Calculated properties

## β-SiC
PBEsol results
CBM effective mass: 0.29 m0
observed: electron mass 0.31 m_e (zincblende)

## barium manganese iron oxide (Ba$_2$MnFeO$_6$) (P4/mmm, No. 123)
PBE results
remark: doubtful: it includes the strain energy of another functional's geometry
formation energy: -2.23 eV/atom

## MgY$_2$NiAg intermetallic (Cmmm, No. 65)
BLYP results
remark: doubtful
electronic DOS in a window of about ±0.2 eV centered on the Fermi energy: 0.722 states/eV per atom

## ZrCrTl (P63/mmc)
PBE results
magnetization M: 0.00 μ_B/atom

## rhombohedral BiFeO3 (R3c), +1% biaxial strain in the (0001) plane
PBE results
cell volume per atom: 12.9 A^3/atom
observed: unstrained BiFeO3 (R3c): volume 12.40 Å³/atom (10 K, diffraction)

## BHfN$_2$Cl (I$\bar{4}$m2, No. 119)
HSEsol results
calculated band gap: 4.08 eV

## rocksalt LaSe (Fm$\bar{3}$m, No. 225)
LDA results
formation energy: -2.04 eV/atom
observed: formation enthalpy -405 kJ/mol (cubic, 298 K)

## Sn$_2$SSe$_3$ (C2/m, No. 12), biaxially strained by +2% in the (100) plane, cell otherwise fixed
PBE+D3(BJ) results
E$_{strain}$: 7.985 meV atom⁻¹
mean biaxial stress (tension positive): 2.492 GPa